Calculated properties

At the optPBE-vdW level, KRuO3 [P2_1/c] ((001)-plane biaxial strain: -0.5%) shows a largest spin moment on one atom of 0.614 μB.
According to r2SCAN meta-GGA, VSe [Cmcm] (+3% uniaxial strain along [010]) has a largest spin moment on one atom of 2.396 μB.
At the HSE06 hybrid DFT level, Eu2STe [P4/mmm] (+3% uniaxial strain along [100], other dimensions held) shows a largest spin moment on one atom of 6.715 μB.
According to PBEsol+SOC, RbFeGaF6 [P312] (+3.6% shear strain between [0001] and [1-100]) has a largest spin moment on one atom of 3.648 μB and a largest orbital moment on one atom, in size of 0.024 μB.
At the r2SCAN meta-GGA level, RbAgRuCl6 [P312] (on the lattice of KAgRuCl6) shows a largest spin moment on one atom of 1.317 μB.
At the B3PW91 level, CuP2MoSe6 [C2] shows a largest spin moment on one atom of 2.384 μB.
According to HSE06 hybrid DFT, Cu2MnI4 [Fmm2] has a largest spin moment on one atom of 4.505 μB.
According to HSE06 hybrid DFT, Sr2NiTeO6 [Immm] (↑↑ spin arrangement) has a largest spin moment on one atom of 1.738 μB.
At the HSE06 hybrid DFT level, KMoOsO6 [P312] shows a largest spin moment on one atom of 2.166 μB.
According to SOGGA, CsGdTe2 [P6_3/mmc] has a largest spin moment on one atom of 6.777 μB.
At the LMBJ level, La2NiPtO6 [C2/m] (up-up-down spin configuration) shows a largest spin moment on one atom of 1.737 μB.
According to DFT-LDA, EuCuSF [P4/nmm] has a largest spin moment on one atom of 6.738 μB.
In the lab, NiWO4 (P2/c) shows an ordered moment of 2.25 μB (single crystal, for Ni, single-crystal neutron diffraction). According to HSE06 hybrid DFT, wolframite NiWO4 (remark: not the ground state) has a largest spin moment on one atom of 1.731 μB.
Measurements on Mn2V2O7 (alpha, triclinic, P-1) find an ordered moment of 5.19 μB (single crystal, for Mn, 4 K, single-crystal neutron diffraction refinement). According to GGA-PBEsol, β-Mn2V2O7 [C2/m] (remark: doubtful: it relaxed to a cell whose proportions differ from the given one's by over 8%) has a largest spin moment on one atom of 3.871 μB.
At the r²SCAN+D3(BJ) level, O [P42/mnm] (at 4 GPa) shows a largest spin moment on one atom of 0.831 μB.
At the r2SCAN meta-GGA level, Ag2CoSnS4 [I-4] ((001)-plane biaxial strain: -1%) shows a largest spin moment on one atom of 2.344 μB, an energy relative to the unstrained cell of 0.740 meV/atom and a mean in-plane stress, positive in tension of -0.527 GPa.